monoclinic Hf₃Fe₂Si₄ [C2/m] / OFR2 / density of states within about 0.2 eV of the Fermi level: 0.474 states/eV per atom
tetragonal Ge₄RuCo₄Ni [P4/mmm] / PET-OMat-S (machine-learned potential) / bulk modulus: 164 GPa
rhombohedral BiLaMg₂O₆ [R3] / LDA / computed band gap: 1.40 eV
tetragonal CBrN [P4/nmm], at 0.5 GPa / PET-OMAD-S+D3(BJ) (machine-learned potential) (remark: without LO-TO splitting) / highest zone-center phonon frequency: 2208 cm⁻¹ [experiment: CBrN (Pmmn) at ambient pressure: highest zone-centre phonon = 2190 cm⁻¹ (polycrystal, 78 K, Raman)]
tetragonal Al₃Zn₅La₂ [P4̄m2] / r²SCAN / lattice constant a: 4.343 Å / lattice constant c: 10.56 Å / density: 5.718 g/cm³ / mean distance to the nearest neighbour: 2.691 Å / shortest distance from La to its first shell of neighbours: 3.300 Å / longest distance from La to its first shell of neighbours: 3.469 Å
monoclinic GaMgSiN₃ [Cc], -1% biaxial strain in the (001) plane / r²SCAN / volume: 10.7 Å³ per atom
cubic C₄H₁₂Br₄FeAs [F4̄3m], +3% shear strain between [001] and [110] / LDA / net magnetic moment: 0.23 μB per atom
hexagonal NiTaGe [P6̄2m] / LDA (VWN) (remark: doubtful: it includes the strain energy of another functional's geometry) / energy relative to the Pnma structure: 85.27 meV/atom
trigonal In₄Fe₃Mn₂ [P3̄m1], at 12 GPa / r²SCAN / density of states within about 0.2 eV of the Fermi level: 0.445 states/eV per atom / spin polarisation near the Fermi level: -42.14 % / largest spin moment on one atom: 3.544 μB
trigonal Hg₆TeS₅ [P31m] / PBEsol (remark: without LO-TO splitting) / highest zone-center phonon frequency: 277 cm⁻¹
rhombohedral VRb₃SeTe₃ [R3m] / HSE06 / formation energy: -0.92 eV per atom
Sr3Ru2Se7 [I4/mmm] / PET-OMat-S (machine-learned potential) / formation energy: -0.87 eV per atom
C14H10 [P21], at 2 GPa / r2SCANh / computed smallest direct gap: 3.335 eV
tetragonal Al₂RuIr₂MnZr₂ [P4̄m2] / r²SCAN (remark: doubtful) / formation energy: -0.81 eV per atom
trigonal Cd₃BeMg₂Se₆ [P3m1] / PET-OMat-S (machine-learned potential) / elastic constant C44: 14.64 GPa / Poisson's ratio (Hill average): 0.352 / longitudinal speed of sound in a polycrystal: 3.871 km/s / transverse speed of sound in a polycrystal: 1.850 km/s / elastic Debye temperature: 206.9 K
C5H7N11O6 [P-1], at 2 GPa / optB88-vdW (remark: doubtful) / hole mass (harmonic mean over directions): 9.085 m_e